Mg3Rh4Sn(110) surface (space group Im-3m), sites: 2 by the study of adsorption in the RPA (on RPBE's orbitals and structures) → energy of CO on one atom less that at its best other site, in the RPA -0.28 eV
Cu2ZnGeTe3S(010) surface (space group P1) by r²SCAN → surface energy 0.39 J/m2
Ag3Cd (space group I4/mmm) by r2SCAN+rVV10 → magnetic moment 0.00 μB/atom
Ta3GeC2 (space group P63/mmc), (20-23) surface by r²SCAN → surface energy 1.96 J/m2
Ca7Ni12ReO32 (space group Cm) by r2SCAN+U → formation energy -1.58 eV/atom
YGe64 (space group P-43m) by r²SCAN → bulk modulus 62 GPa
Y3GeN2 (space group P63/mmc), (10-10) surface by r²SCAN (remark: on (10−10), next to Ge and Y) → barrier to splitting adsorbed H2 in r2SCAN 0.00 eV, energy of H2's fragments side by side in r2SCAN -0.51 eV, transition-state energy for splitting H2 in r2SCAN -0.14 eV
Sr3MgSn3 (space group C2/m) by r²SCAN → bulk modulus 37 GPa
ordered PbZr0.75Ti0.25O3(001) surface (space group I4mm) by r²SCAN → surface energy 0.70 J/m2
2H-BaMnO3 (space group P63/mmc) by r2SCAN+U → volume 13.7 Å³/atom [measured: volume 13.54 Å³/atom (diffraction)]
CrO3 (space group Ama2) by r²SCAN → electronic permittivity 3.74, lowest optical vibration at Γ 64 cm⁻¹, highest vibration at Γ, with the longitudinal shift 1105 cm⁻¹
CoAl2 (space group Fm-3m) by r²SCAN → volume 14.7 Å³/atom
NbRuP(112) surface (space group Pnma) by r²SCAN → surface energy 2.16 J/m2
Ba3Ga3N5 (space group C2/c) by HSE → computed band gap 2.55 eV
K4U3O10 (space group I4/mmm) by r²SCAN → formation energy -3.04 eV/atom
PrRhSi2(110) surface (space group Cmcm) by r²SCAN → surface energy 1.47 J/m2
Hf4N3(10-11) surface (space group R3m) by r²SCAN → adsorption energy of whole H2O in r2SCAN -0.90 eV
LiGdMo2O8(010) surface (space group P2/c) by r²SCAN → surface energy 0.38 J/m2
SrAg2SnSe4 (space group I222) by r2SCAN+rVV10 → density 5.79 g/cm³, energy above competing phases 10 meV/atom, cohesive energy 3.62 eV/atom
ordered Hf0.5Zr1.5N (space group R-3m) by a learned potential, on slabs that it relaxed and DFT didn't → mean surface energy of the equilibrium shape, from slabs that a learned potential relaxed and DFT didn't 2.04 J/m², share of the equilibrium shape on its main form of face, from slabs that a learned potential relaxed and DFT didn't 71.6 %, flatness of the equilibrium shape, from slabs that a learned potential relaxed and DFT didn't 1, elongation of the equilibrium shape, from slabs that a learned potential relaxed and DFT didn't 1.01, sphericity of the equilibrium shape, from slabs that a learned potential relaxed and DFT didn't 0.89
Y16BC7S8 (space group P-1) by HSE → volume 19.1 Å³/atom
TiTa2 (space group P42/mnm) by r²SCAN → density 12.80 g/cm³, energy above competing phases 49 meV/atom, cohesive energy 6.82 eV/atom, states at Fermi level 1.06 per eV per atom
ordered In1.5Al0.5O3 (space group R-3) by HSE → computed band gap 3.40 eV
ordered Mo2Ga0.5Al0.5C(0001) surface (space group P-6m2) by the study of adsorption in the RPA (on RPBE's orbitals and structures) → energy of CO on one atom less that at its best other site, in the RPA -0.05 eV
Mg3SeS2 (space group Cc), (010) surface by RPBE → adsorption energy of H by RPBE 1.92 eV
PbCd16Zn7Se16S8 (space group Pm) by HSEsol → formation energy -0.76 eV/atom
Hf3InN (space group Cmcm), dilute Ge solute by r²SCAN → heat of solution of Ge -1.38 eV, heat of solution of Ge at saturation 0.50 eV, change of volume by one atom of Ge -7.7 Å³
ScVO3 (space group Ibca) by r²SCAN → density 4.31 g/cm³, energy above competing phases 25 meV/atom, cohesive energy 6.66 eV/atom
CeTiGe (space group P4/nmm) by r²SCAN → volume 22.7 Å³/atom
Al2SiTe(110) surface (space group Pna21) by r²SCAN (remark: may be polar) → surface energy 0.68 J/m2
RuZnB (space group Fddd) by r2SCAN+rVV10 → formation energy -0.11 eV/atom
LaGe (space group Cmcm) by r2SCAN+rVV10 → bulk modulus 67 GPa